Volume: theory against experiment

orthorhombic PdGe. Calculations give 16.14 Å³/atom with r²SCAN, 15.82 Å³/atom with GGA-PBEsol and 15.97 Å³/atom with PBE0. Measurements give 15.75 Å³/atom (diffraction).

Na2MnCl4 (Pbam). Calculations give 22 Å³/atom with GGA-PBEsol, 23.21 Å³/atom with GGA-PBE and 22.47 Å³/atom with r²SCAN. In the lab it is 22.66 Å³/atom (diffraction).

C6H15BrN2O4 (P21). Calculations give 9.31 Å³/atom with r²SCAN+rVV10. Experiment gives 9.84 Å³/atom (299 K, diffraction).

Pb6(Te2O6)(TeO3)2Br4 (C2/m). Calculations give 20.12 Å³/atom with r²SCAN and 19.53 Å³/atom with r²SCAN+rVV10. In the lab it is 19.83 Å³/atom (296 K, diffraction).

TbAl2Ge2 (P-3m1). Calculations give 20.41 Å³/atom with GGA-PBEsol, 20.73 Å³/atom with r²SCAN and 21.18 Å³/atom with CHGNet 0.3.0 (machine-learned potential). In the lab it is 20.72 Å³/atom (diffraction).

Nd2Zn3Ge6 (Cmcm). Calculations give 19.68 Å³/atom with r²SCAN. Experiment gives 19.53 Å³/atom (293 K, diffraction).

C14H10N2 (P21/c). Calculations give 9.148 Å³/atom with HSE06+D3(BJ), 9.024 Å³/atom with r²SCAN+D4 and 9.084 Å³/atom with r²SCAN+D3(BJ)-ATM. Experiment gives 9.51 Å³/atom (296 K, diffraction).

Y(SO4)(OH) (P21/c). Calculations give 11.06 Å³/atom with r²SCAN. Experiment gives 11.06 Å³/atom (293 K, diffraction).

YNiSn (Pnma). Calculations give 20.25 Å³/atom with r²SCAN, 20.55 Å³/atom with GGA-PBE and 20.01 Å³/atom with r²SCAN+rVV10. In the lab it is 20.23 Å³/atom (diffraction) and 20.30 Å³/atom (diffraction).

C9H7N5 (P-1). Calculations give 9.687 Å³/atom with PET-OMAD-S+D3(BJ) (machine-learned potential), 9.83 Å³/atom with r²SCAN+rVV10 and 9.948 Å³/atom with rVV10. In the lab it is 10.68 Å³/atom (293 K, diffraction).

(NH4)2C6O8N6 (C2/m). Calculations give 9.413 Å³/atom with PET-OMAD-S+D3(BJ) (machine-learned potential), 9.601 Å³/atom with HSE06+D3 and 9.15 Å³/atom with r²SCAN+rVV10. Measurements give 9.69 Å³/atom (294 K, diffraction).

MnTe6O13 (R-3). Calculations give 14.81 Å³/atom with r²SCAN+U. Measurements give 14.57 Å³/atom (298 K, diffraction).

Rb3Ta2AsS11 (Cc). Calculations give 28.13 Å³/atom with HSE, 28.07 Å³/atom with PBE0 and 27.15 Å³/atom with r²SCAN. Experiment gives 25.67 Å³/atom (100 K, diffraction).

NH4Au(SCN)2 (C2/c). Calculations give 13.72 Å³/atom with r²SCAN+rVV10. Measurements give 14.14 Å³/atom (150 K, diffraction).

Cs3MgH5 (I4/mcm). Calculations give 24.57 Å³/atom with r²SCAN, 25.35 Å³/atom with GGA-PBE and 23.67 Å³/atom with r²SCAN+rVV10. In the lab it is 24.90 Å³/atom (diffraction).

ilmenite NaSbO3. Calculations give 12.96 Å³/atom with r²SCAN, 13.16 Å³/atom with GGA-PBEsol and 12.77 Å³/atom with DFT-LDA. Experiment gives 12.92 Å³/atom (diffraction).